{"formula": "In2Al4PAs5", "sg": "P3m1", "case": "+5.4% shear strain between [1-100] and [11-20]", "xc": "WC", "near-Fermi-level density of states (DOS, window half-width ≈ 0.4 eV) [states/eV per atom]": 0.307}
{"formula": "orthorhombic ZrTa7Si8", "sg": "Pmmm", "xc": "DFT-PBE", "near-Fermi-level density of states (DOS, window half-width ≈ 0.4 eV) [states/eV per atom]": 0.428}
{"formula": "orthorhombic HfZr2VN4", "sg": "Pmm2", "case": "moments aligned ferromagnetically", "xc": "DFT-r2SCAN", "near-Fermi-level density of states (DOS, window half-width ≈ 0.4 eV) [states/eV per atom]": 0.328, "spin polarization near the Fermi level [%]": 13.91, "maximum local spin moment [Bohr magnetons]": 2.075}
{"formula": "monoclinic TiRuNi2Si8", "sg": "P2/m", "case": "under 4 GPa", "xc": "AM05", "near-Fermi-level density of states (DOS, window half-width ≈ 0.4 eV) [states/eV per atom]": 0.309}
{"formula": "orthorhombic HfV3Si8", "sg": "Amm2", "case": "uniaxially strained by +1.5% along [001]", "xc": "DFT-PBEsol", "near-Fermi-level density of states (DOS, window half-width ≈ 0.4 eV) [states/eV per atom]": 0.541, "strain energy [meV per atom]": 0.917, "σ (uniaxial, tension positive) [GPa]": 1.411}
{"formula": "orthorhombic Nb6AsP5", "sg": "Imm2", "case": "uniaxially strained by +2.4% along [010]", "xc": "DFT-PBE", "near-Fermi-level density of states (DOS, window half-width ≈ 0.4 eV) [states/eV per atom]": 0.278}
{"formula": "trigonal Ti3Ta3Ru4Cu2", "sg": "P-3m1", "case": "(0001)-plane biaxial strain: +1.2%", "xc": "DFT-r2SCAN", "remark": "doubtful: the average over energy may be far from the value at the Fermi level itself, and can even change the other way", "near-Fermi-level density of states (DOS, window half-width ≈ 0.4 eV) [states/eV per atom]": 0.526}
{"formula": "trigonal CoNi7Si4", "sg": "P-3m1", "case": "under 5 GPa", "xc": "DFT-PBEsol", "near-Fermi-level density of states (DOS, window half-width ≈ 0.4 eV) [states/eV per atom]": 0.560}
{"formula": "TiMo3Se3Te5", "sg": "P3m1", "xc": "DFT (LDA)", "near-Fermi-level density of states (DOS, window half-width ≈ 0.4 eV) [states/eV per atom]": 0.296}
{"formula": "NiRh2O4", "sg": "Fd-3m", "xc": "TPSS", "remark": "not the ground state", "near-Fermi-level density of states (DOS, window half-width ≈ 0.4 eV) [states/eV per atom]": 0.615, "maximum local spin moment [Bohr magnetons]": 1.365}
{"formula": "TiRuO4", "sg": "P21/c", "case": "+3.38% shear strain between [001] and [010]", "xc": "DFT-PBEsol", "near-Fermi-level density of states (DOS, window half-width ≈ 0.4 eV) [states/eV per atom]": 0.650, "spin polarization near the Fermi level [%]": -12.89, "maximum local spin moment [Bohr magnetons]": 0.391, "strain energy [meV per atom]": 4.264, "shearing stress (τ) [GPa]": 4.243}
{"formula": "CaCl2-type VO2", "sg": "Pnnm", "xc": "DFT-PBEsol", "near-Fermi-level density of states (DOS, window half-width ≈ 0.4 eV) [states/eV per atom]": 0.550, "spin polarization near the Fermi level [%]": 68.71, "maximum local spin moment [Bohr magnetons]": 1.016, "energy relative to the C2/m phase [meV per atom]": 0.91}
{"formula": "HfTi2TaN4", "sg": "P3m1", "case": "+5.4% shear strain between [0001] and [1-100]", "xc": "DFT-PBE", "near-Fermi-level density of states (DOS, window half-width ≈ 0.4 eV) [states/eV per atom]": 0.374, "strain energy [meV per atom]": 9.711, "shearing stress (τ) [GPa]": 5.454}
{"formula": "monoclinic TiZr2TaSe8", "sg": "C2/m", "case": "under biaxial strain of +1.5% in the (100) plane, other dimensions fixed", "xc": "GFN1-xTB (tight binding)", "remark": "doubtful: it relaxed to a cell whose proportions differ from the given one's by over 8%", "near-Fermi-level density of states (DOS, window half-width ≈ 0.4 eV) [states/eV per atom]": 0.758, "strain energy [meV per atom]": 3.561, "⟨σ∥⟩ (tension positive) [GPa]": 1.652}
{"formula": "monoclinic Pb3C2Ge", "sg": "P2_1", "xc": "PBE+D3", "near-Fermi-level density of states (DOS, window half-width ≈ 0.4 eV) [states/eV per atom]": 0.214}
{"formula": "Ti6AlSiC4", "sg": "P-6m2", "xc": "optB88-vdW", "near-Fermi-level density of states (DOS, window half-width ≈ 0.4 eV) [states/eV per atom]": 0.322}
{"formula": "Ni8GeSi7", "sg": "Cm", "case": "-1.6% biaxial strain in the (001) plane", "xc": "DFT-r2SCAN", "near-Fermi-level density of states (DOS, window half-width ≈ 0.4 eV) [states/eV per atom]": 0.261, "⟨σ∥⟩ (tension positive) [GPa]": -4.674}
{"formula": "monoclinic CdCo2O3", "sg": "C2/m", "case": "under biaxial strain of +2% in the (001) plane, other dimensions fixed", "xc": "DFT-PBE", "near-Fermi-level density of states (DOS, window half-width ≈ 0.4 eV) [states/eV per atom]": 0.632, "maximum local spin moment [Bohr magnetons]": 2.378, "strain energy [meV per atom]": 8.694, "⟨σ∥⟩ (tension positive) [GPa]": 6.964}
{"formula": "orthorhombic lanthanum vanadite", "sg": "Pnma", "case": "under biaxial strain of +1% in the (001) plane, other dimensions fixed", "xc": "DFT-PBE", "near-Fermi-level density of states (DOS, window half-width ≈ 0.4 eV) [states/eV per atom]": 0.499, "spin polarization near the Fermi level [%]": 97.99, "maximum local spin moment [Bohr magnetons]": 1.770, "strain energy [meV per atom]": 2.358, "⟨σ∥⟩ (tension positive) [GPa]": 3.441, "experiment": "unstrained LaVO3 (Pnma): ordered moment = 1.3 μB (for V, roughly, by neutron scattering)"}
{"formula": "NbRu3O8", "sg": "R-3", "case": "-3.6% uniaxial strain along [1-100]", "xc": "DFT-PBEsol", "near-Fermi-level density of states (DOS, window half-width ≈ 0.4 eV) [states/eV per atom]": 0.655}
{"formula": "hexagonal W2MoReS8", "sg": "P-6m2", "case": "+1.5% shear deformation between [1-100] and [0001]", "xc": "vdW-DF-C09", "near-Fermi-level density of states (DOS, window half-width ≈ 0.4 eV) [states/eV per atom]": 0.252}
{"formula": "monoclinic ordered NbWS0.5Se3.5", "sg": "Pm", "case": "(001)-plane biaxial strain: +2%", "xc": "r2SCAN+rVV10", "near-Fermi-level density of states (DOS, window half-width ≈ 0.4 eV) [states/eV per atom]": 0.411}
{"formula": "MnFePtNi9", "sg": "Amm2", "xc": "DFT (LDA)", "near-Fermi-level density of states (DOS, window half-width ≈ 0.4 eV) [states/eV per atom]": 1.222, "spin polarization near the Fermi level [%]": -27.87, "maximum local spin moment [Bohr magnetons]": 2.935}
{"formula": "monoclinic Cd5HgTe6", "sg": "C2/m", "xc": "DFT-PBE", "near-Fermi-level density of states (DOS, window half-width ≈ 0.4 eV) [states/eV per atom]": 0.213}
{"formula": "Ti3MoS8", "sg": "P-6m2", "case": "+2.4% uniaxial strain along [11-20]", "xc": "DFT-PBE", "remark": "doubtful", "near-Fermi-level density of states (DOS, window half-width ≈ 0.4 eV) [states/eV per atom]": 0.273}
{"formula": "MnFe7B4", "sg": "Cmm2", "xc": "DFT-r2SCAN", "near-Fermi-level density of states (DOS, window half-width ≈ 0.4 eV) [states/eV per atom]": 0.551, "spin polarization near the Fermi level [%]": -20.77, "maximum local spin moment [Bohr magnetons]": 2.403}
{"formula": "trigonal WSiC2", "sg": "P3m1", "case": "(0001)-plane biaxial strain: +1.5%", "xc": "DFT-PBEsol", "near-Fermi-level density of states (DOS, window half-width ≈ 0.4 eV) [states/eV per atom]": 0.339, "strain energy [meV per atom]": 6.959, "⟨σ∥⟩ (tension positive) [GPa]": 6.228}
{"formula": "orthorhombic CdCoO2", "sg": "Cmmm", "xc": "DFT-r2SCAN", "remark": "doubtful", "near-Fermi-level density of states (DOS, window half-width ≈ 0.4 eV) [states/eV per atom]": 0.624}
{"formula": "TlHg3O2", "sg": "Pmma", "xc": "PBE+D3(BJ)", "near-Fermi-level density of states (DOS, window half-width ≈ 0.4 eV) [states/eV per atom]": 0.233}
{"formula": "cubic VZr", "sg": "Pm-3m", "xc": "PBE+rVV10L", "near-Fermi-level density of states (DOS, window half-width ≈ 0.4 eV) [states/eV per atom]": 1.149, "maximum local spin moment [Bohr magnetons]": 1.941}
{"formula": "trigonal ordered Mo2Se0.75Te0.25", "sg": "P3m1", "xc": "DFT-r2SCAN", "near-Fermi-level density of states (DOS, window half-width ≈ 0.4 eV) [states/eV per atom]": 0.697}
{"formula": "monoclinic ordered Zr0.5Ti0.5V2Si6", "sg": "P2", "xc": "DFT-PBEsol", "near-Fermi-level density of states (DOS, window half-width ≈ 0.4 eV) [states/eV per atom]": 0.364}